First-principles data

formula; symmetry; system; method; remark; result; experiment
KRbAl2Ge2O8; #143; -; MACE-MPA-0 (machine-learned potential); doubtful: the cell is unstable against strain in DFT; "shear modulus (VRH average) 15.36 GPa; VRH Young's modulus 42.20 GPa; Poisson's ratio (Hill) 0.373"; -
wurtzite InSb; P63mc; (11-20) surface, 4.6 Å film; WC; -; valence band maximum below the vacuum level 4.9 eV; InSb (F-43m): ionisation energy = 4.77 eV
SnGeSi2O8; #6; F atom occupying an O lattice site (site 4 of 8), 6.25% F; DFT (r2SCAN); -; "length of lattice vector a 4.399 Å; b-axis length 2.896 Å; cell length c 9.029 Å; average distance from the impurity site to the 3 nearest atoms 2.035 Å; per-atom volume change ΔV/V0 4.077 %"; -
In2AlGaO6; #146; -; DFT-PBEsol; -; electron band mass 0.22 m0; -
Mg2Zn3O5; #44; N atom occupying an O lattice site (next to 3 Mg and 1 Zn), 10% N; WC; -; "total spin moment ms of the cell 1 μ_B; highest spin moment of any atom 0.728 μ_B"; -
In2GaTe3; P-3m1; neutral Te-on-In antisite, 24-atom cell; DFT-PBE; -; density of states N(E) averaged over approximately EF ± 0.4 eV 0.443 states/eV per atom; -
CdCl2; #12; Al atom occupying a Cd lattice site, 1 in 12; SevenNet-0+D3(BJ) (machine-learned potential); -; substitution energy -1.5 eV; -
Al3InN4; #215; -; r2SCANh; -; "calculated widest DOS gap near the Fermi level EF 3.748 eV; calculated energy of the lowest unoccupied state relative to the highest occupied state 3.748 eV"; -
HfSnPtSe6; #156; Bi atom occupying a Sn lattice site, 1 in 4; DFT-PBEsol; doubtful: it includes the strain energy of another functional's geometry; substitution energy 0.9 eV; -
alpha-ZrSi; -; W atom occupying a Zr lattice site, 25% W; DFT-PBEsol; -; "length of lattice vector a 6.712 Å; b-axis length 3.769 Å; cell length c 5.161 Å; average distance from the impurity site to the 7 nearest atoms 2.661 Å; per-atom volume change ΔV/V0 -5.552 %"; -
rock-salt PbSe (110); -; 13.1 Å film; HSE06@PBE; -; EA 3.6 eV; PbSe (Fm-3m): electron affinity = 4.2 eV
GeSe2 (110); #122; 8.5 Å film; DFT (LDA); -; valence band maximum below the vacuum level 6.3 eV; -
CoRu; #166; -; DFT-PBEsol; -; cell volume per atom 12 Å³/atom; -
Ga2AlN3; #156; -; rSCAN; -; "calculated widest DOS gap near the Fermi level EF 2.770 eV; calculated energy of the lowest unoccupied state relative to the highest occupied state 2.770 eV"; Ga2AlN3 (alloy, P63mc): band gap = 4.09 eV (film, photoluminescence peak)
Au4Ga2Sn4BiSb; #111; -; PET-OMat-S (machine-learned potential); -; formation energy from the elements -0.1 eV/atom; -
TlAlPAs (11-20); #156; 12.3 Å film; DFT-PBEsol; -; EA 4.4 eV; -
Al4P3As; Cm; (010) surface, 9.8 Å film; PBE+D3(BJ); -; EA 4.5 eV; -
Mg3Zn2O5 (010); #71; 8.5 Å film; HSE06@PBE; -; calculated Eg^dir 4.202 eV; -
Ti6C5N; #12; -; PET-OMAD-S (machine-learned potential); without LO-TO splitting; top zone-centre optical mode 717 cm^-1; -
NbN; -; (11-20) film, about 8 Å thick, with Zr for the outermost Nb; DFT-PBE; -; density of states N(E) averaged over approximately EF ± 0.2 eV 0.665 states/eV per atom; -
Hf2Ta3NbC6; P2/m; Pb substituting for Ta (site 1 of 2), 1 in 6; r2SCAN+rVV10; doubtful: it includes the strain energy of another functional's geometry; substitution energy 7.5 eV; -
CuInF4; #65; -; BLYP; -; total magnetic moment per atom 0.0 Bohr magnetons per atom; -
Ti2CN (10-10); #166; 5.2 Å film; DFT-PBEsol; -; E_surf 3.9 J/m2; -
α-LiSiNO (100); -; 7.9 Å film; DFT-PBEsol; -; valence band maximum below the vacuum level 6.0 eV; -
MoSeTe; -; neutral Mo on the Se site in a sheet, 36-atom cell, from the pure elements; DFT-PBEsol; -; defect formation enthalpy ΔHf 5.5 eV; -
Na3Ag2Cl5; #166; -; PET-MAD-S 1.6 (machine-learned potential); -; lowest ω_opt(Γ) (< 0 if imaginary) 37.89 cm^-1; -
VTiSi2 (010); #65; 6.3 Å film; DFT-PBEsol; -; "density of states N(E) averaged over approximately EF ± 0.2 eV 0.802 states/eV per atom; spin polarisation in the vicinity of the Fermi level -8.72 %; highest spin moment of any atom 0.670 μ_B"; -
W2MoCrN4; #164; Ni atom occupying a Cr lattice site, 1 in 4; DFT (r2SCAN); -; "density of states N(E) averaged over approximately EF ± 0.4 eV 0.353 states/eV per atom; spin polarisation in the vicinity of the Fermi level -18.42 %; total spin moment ms of the cell 9.387 μ_B"; -
chalcopyrite NaPN2 (110); #122; 10.5 Å film; DFT (r2SCAN); -; EA 2.1 eV; -
Ru2GaP (100); #4; 14.3 Å film; LAK; -; calculated band gap 0.0 eV; -
Ta2ZnSi; #47; -; DFT (r2SCAN); -; density of states N(E) averaged over approximately EF ± 0.4 eV 0.403 states/eV per atom; -
GaInN2 (10-10); #166; 5.4 Å film; DFT (LDA); doubtful: it includes the strain energy of another functional's geometry; E_surf 2.1 J/m2; -